triclinic Si3GeN4SeO (P1, #1), -1.5% biaxial strain parallel to (100) by PBE0@PBE -> calculated direct band gap 5.755 eV
Ga2AlP3 (P3m1), +2% uniaxial strain along [0001], other dimensions held by PBE0@PBE -> calculated direct band gap 3.363 eV
tetragonal In3P2As (I-4m2, #119), -0.8% biaxial strain parallel to (100) by DFT-HSE06 -> calculated direct band gap 1.060 eV
trigonal indium gallium aluminum arsenide InGaAlAs3 (P3m1, #156) by GW (G0W0@PBE) -> calculated direct band gap 0.628 eV
orthorhombic ordered Mg0.375Cd0.375Zn0.25O (Pmm2, #25) by DFT-r2SCAN -> calculated direct band gap 1.637 eV
6H-ZnS (P63mc) by WC -> calculated direct band gap 2.084 eV; vs experimental value: band gap 3.84 eV (6H)
orthorhombic SiO2 (Ima2, #46), +2% [100] uniaxial strain by DFT-PBEsol -> calculated direct band gap 5.968 eV; vs experimental value: unstrained SiO2 (P42/mnm): optical gap 8.75 eV (single crystal, 290 K, optical absorption threshold)
orthorhombic La3Si2N3O4 (Immm, #71) by DFT-PBE -> calculated direct band gap 1.487 eV
WSSe, sheet, +2% uniaxial strain in its plane, at right angles to a shortest lattice vector by RPBE -> calculated direct band gap 1.637 eV
rhombohedral ordered Sr0.5Ca0.5O (R-3m, #166), +2.4% [0001] uniaxial strain by HSE06+D4 -> calculated direct band gap 5.194 eV
cubic Mg4GeBr4 (P-43m, #215) by DFT-PBEsol -> calculated direct band gap 0.632 eV
rhombohedral lithium bismuth oxide LiBiO3 (R-3, #148) by DFT-PBE -> calculated direct band gap 1.299 eV; vs experimental value: LiBiO3 (Pccn): band gap 1.63 eV